ordered W0.75Mo0.25Te2 (P-6m2) by r²SCAN+rVV10 -> elastic constant C33 44.05 GPa, elastic constant C44 18.83 GPa
Ta3W2Pt5 (P4/mmm) by DFT-LDA -> theoretical band gap 0.00 eV
Li2TaNbO6 (R3), +1% biaxial strain in the (0001) plane by CHGNet 0.3.0 (machine-learned potential) -> volume 11.2 Å³ per atom
Hf2Zr5N7 (C2/m), +2.4% biaxial strain in the (010) plane, other dimensions held by PET-OMat-S (machine-learned potential) -> energy relative to the unstrained cell 22.48 meV/atom, mean in-plane stress, positive in tension 12.02 GPa
hexagonal gallium(II) sulfide by HSE06@PBE -> theoretical smallest direct gap 2.558 eV [experiment: smallest direct gap = 3.05 eV]
CeC3O6H3 (R3m), (0001) biaxial strain, ε = -2% by DFT (PBEsol) -> volume 10.0 Å³ per atom [experiment: unstrained CeC3O6H3 (R3m): volume = 10.49 Å³/atom (296 K, diffraction)]
AlB2-type yttrium diboride, (0001) biaxial strain, ε = -2% by DFT (PBEsol) -> theoretical band gap 0.00 eV [experiment: unstrained YB2 (P6/mmm): band gap = 0 eV (metallic, no gap)]
cubic lanthanum chromium oxide, lattice fixed to that of LaVO3 by DFT (PBEsol) -> net moment 0.60 μB per atom